First-principles data

crystal  space group  case  theory  remark  volume [Å³ per atom]  experiment
HfSn2Se6  C2/m  -  rVV10  -  27  -
BaTiO₃  R-3  -  MACE-MPA-0 (machine-learned potential)  -  15  BaTiO3 (R3m): volume = 12.84 Å³/atom (diffraction)
ZnAlAsSe  R3m  -0.5% biaxial strain in the (0001) plane  DFT (PBEsol)  -  22  -
AuNi₂Zn  I-4m2  -  HSEsol  -  12  -
Hf₅Cd  P4/mmm  -  DFT (PBEsol)  -  21  -
TaGe  P-6m2  -  MACE-MPA-0 (machine-learned potential)  -  17  -
Hf₂ZrSeTe₅  P3m1  -  rVV10  -  30  -
Hf2TaN2  R3m  -  PET-MAD-S 1.6 (machine-learned potential)  -  13  -
BaHfN₂  P4/nmm  -  PET-OMat-S (machine-learned potential)  -  18  -
LaRh₃Al₂  P6/mmm  -  DFT-LDA  -  17  -
PNO  I2₁2₁2₁  [100] axis strained uniaxially by +0.8%  PET-OMat-S (machine-learned potential)  -  13  -
In₅NP₂As₂  R3m  at p = 4 GPa  r2SCAN meta-GGA  -  23  -
TiRuNiAl  F-43m  -  PET-OMAD-S (machine-learned potential)  -  13  -
Ca₃Zn₂Ga  P4/mmm  -  rev-vdW-DF2  -  24  -
NbRuSi  P-6m2  biaxial ε_∥ = +1%, (10-10) plane  BLYP  -  16  -
TeS₂  C2  biaxial ε_∥ = +3.6%, (100) plane  rev-vdW-DF2  doubtful: it relaxed to a cell whose proportions differ from the given one's by over 8%  26  -